First-principles data

When CsGaS₂-mC16 [C2/c] is calculated with r2SCAN+rVV10, the density is 3.67 g/cm³, the energy above competing phases is 26 meV/atom and the cohesive energy is 3.75 eV/atom.
When MgInCl3 [R3m] is calculated with G0W0 with spin-orbit coupling, the theoretical band gap is 5.7 eV.
We ran PET-OMAD, anharmonic (SCPH), on a structure that the potential relaxed and DFT didn't on HgGa₂O₄ [Fd3̄m] (temperature: 300) and found that its lowest static frequency in the superlattice at 300 K by SCPH in a learned potential is 41 cm⁻¹, its static frequency of the softest mode that doubles the cell at 300 K by SCPH in a learned potential is 41 cm⁻¹, its anharmonicity σ at 300 K by SCPH in a learned potential is 0.28, its vibrational free energy at 300 K by SCPH in a learned potential is 25.8 meV per atom and its temperature from which it is stable by SCPH in a learned potential is 0.0 K.
We ran r2SCAN+rVV10 on Na₂TlGaTe₄ [I4̄2m] and found that its density is 5.78 g/cm³, its energy above competing phases is 44 meV/atom and its cohesive energy is 2.81 eV/atom.
We ran DFT-r2SCAN on SbSCl [Pnma] and found that its mean electron mass is 0.65 electron masses.
We ran DFT-r2SCAN on K₃H₅P₄O₁₄ [C2/c] and found that its energy of formation is -2.1 eV per atom.
We ran DFT-r2SCAN on BiIn3O6 [R3] and found that its mean electron mass is 0.78 electron masses.
As measured, NaCl (rocksalt, Fm-3m) has a refractive index of 1.544 (white light). We ran r2SCAN, of the electrons alone, at long wavelengths on zinc-blende NaCl and found that its birefringence is 0.000 and its refractive index is 1.431.
When RbAg₂TaSe₄ [Ama2] is calculated with r2SCAN+rVV10, the density is 5.58 g/cm³, the energy above competing phases is 4 meV/atom and the cohesive energy is 4.05 eV/atom.
We ran DFT-r2SCAN on Na₃TiOF₅ [P2₁] and found that its density is 3.03 g/cm³, its energy above competing phases is 2 meV/atom and its cohesive energy is 4.75 eV/atom.
We ran DFT-r2SCAN on Pt₃Si₅P [Imm2] and found that its energy of formation is -0.3 eV per atom.
When Sr₃SiO [Imma] is calculated with DFT-r2SCAN, the density-of-states mass of the electrons is 0.32 mₑ, the electron mass in the lightest direction is 0.20 mₑ, the electron mass in the heaviest direction is 0.23 mₑ, the electrons' distance to the next band at their edge is 0.02 eV, the density-of-states mass of the holes is 0.26 mₑ and the hole mass in the lightest direction is 0.17 mₑ.
When CaLaH₅ [R3̄m] is calculated with DFT-r2SCAN, the energy of formation is -0.7 eV per atom.
As measured, LaB6 (Pm-3m) has a highest zone-centre phonon of 1258 cm⁻¹ (A1g, highest Raman-active mode, Raman scattering). When LaB6 [Pm-3m] is calculated with DFT-r2SCAN, the lowest optical vibration at Γ is 191 cm⁻¹ and the highest vibration at Γ, without the longitudinal shift is 1256 cm⁻¹.
We ran DFT-r2SCAN on Y5PdTe4 [R-3m] and found that its share of sunlight that a flat surface absorbs is 49 %, its plasmonic quality −ε1/ε2 at 633 nm is 0.12, its reflectance at 633 nm is 31 %, its transmittance of daylight through a film 10 nm thick is 70 %, its contrast of the reflectance between polarisations at 633 nm is 9 points and its ratio of the second-greatest to the greatest of the three principal plasma energies is 1.
When LiBaP [P6̄m2] is calculated with DFT-r2SCAN, the energy of formation is -1.1 eV per atom.
We ran DFT-r2SCAN on ScMnNi2 [Fm-3m] and found that its largest atomic moment is 3.91 μB, its magnetisation is 1.05 T, its size of the spin polarisation at Fermi level is 38 % and its lead of parallel spins over the best other order is 13 meV per magnetic atom.
We ran r2SCAN+rVV10 on KBaCu₄As₄ [Cmmm] and found that its share of sunlight that a flat surface absorbs is 56 %, its plasmonic quality −ε1/ε2 at 633 nm is 0.00, its reflectance at 633 nm is 47 %, its transmittance of daylight through a film 10 nm thick is 33 %, its contrast of the reflectance between polarisations at 633 nm is 26 points and its ratio of the second-greatest to the greatest of the three principal plasma energies is 0.90.
When rock-salt SnAs [Fm3̄m] is calculated with DFT-PBEsol, the logarithmic mean energy of the phonons that couple is 13.8 meV, the London penetration depth without defects is 27 nm, the coherence length without defects is 1931 nm, the product of λ and the phonons' mean square energy is 104 meV² and the thermodynamic critical field at 0 K is 5 mT.
When Sn₄O(PO₄)₂ [P2₁] is calculated with r2SCAN+rVV10, the energy of formation is -1.9 eV per atom.
We ran DFT-r2SCAN on Zr₂ReAg [P4/mmm] and found that its energy of formation is -0.2 eV per atom.
When kyawthuite (BiSbO₄) is calculated with DFT-r2SCAN, the hole mass in the heaviest direction is 9.98 mₑ, the holes' distance to the next band at their edge is 0.26 eV, the electrons' least distance to the next band, among the states near their edge is 0.74 eV, the holes' least distance to the next band, among the states near their edge is 0.10 eV, the distance from the electrons' edge to the other spin's is 0.00 eV and the distance from the holes' edge to the other spin's is 0.00 eV.
We ran DFT-HSE06 on RbB2F7 [P-421m] and found that its theoretical band gap is 10.8 eV.
When MgIn₂S₄ [P4₁22] is calculated with DFT-r2SCAN, the net moment is 0.0 μB per atom.
As measured, Li2PbGeS4 (tetragonal, I-42m) has a density of 4.244 g/cm³ (173 K, calculated from X-ray cell). When Li₂PbGeS₄ [Cmmm] is calculated with DFT-r2SCAN, the density is 4.65 g/cm³, the cohesive energy is 3.44 eV/atom and the states at Fermi level is 0.074 per eV per atom.
Experiment gives RhSi (Pm-3m) a density of 8.4 g/cm³ (B2, X-ray density). We ran DFT-r2SCAN on RhSi [Pm3̄m] and found that its density is 8.46 g/cm³, its energy above competing phases is 339 meV/atom, its cohesive energy is 5.56 eV/atom and its states at Fermi level is 0.91 per eV per atom.
In experiments on NaNbO3 (Pbcm), the volume is 11.92 Å³/atom (diffraction). When NaNbO3 [R3m] is calculated with r2SCAN+rVV10, the volume is 12 Å³ per atom.
When Ca₂Cu₃ZnSi₄ [P4̄m2] (wavelength: 555, thickness: 10) is calculated with PBEsol, from the optical spectrum, the plasma energy of the free electrons is 5.09 eV.
We ran DFT-r2SCAN on PbSb2O6-type CaSb₂O₆ and found that its energy of formation is -2.1 eV per atom.
We ran DFT-HSE06 on Cs₂Se₃S₂ [P2₁2₁2₁] and found that its theoretical least direct gap is 1.97 eV.
When Nb₂OCl₇ [P1̄] is calculated with r2SCAN+D4, the energy of formation is -1.7 eV per atom.
We ran DFT-r2SCAN on NaLiSO₄ [Pnma] and found that its theoretical least direct gap is 6.50 eV.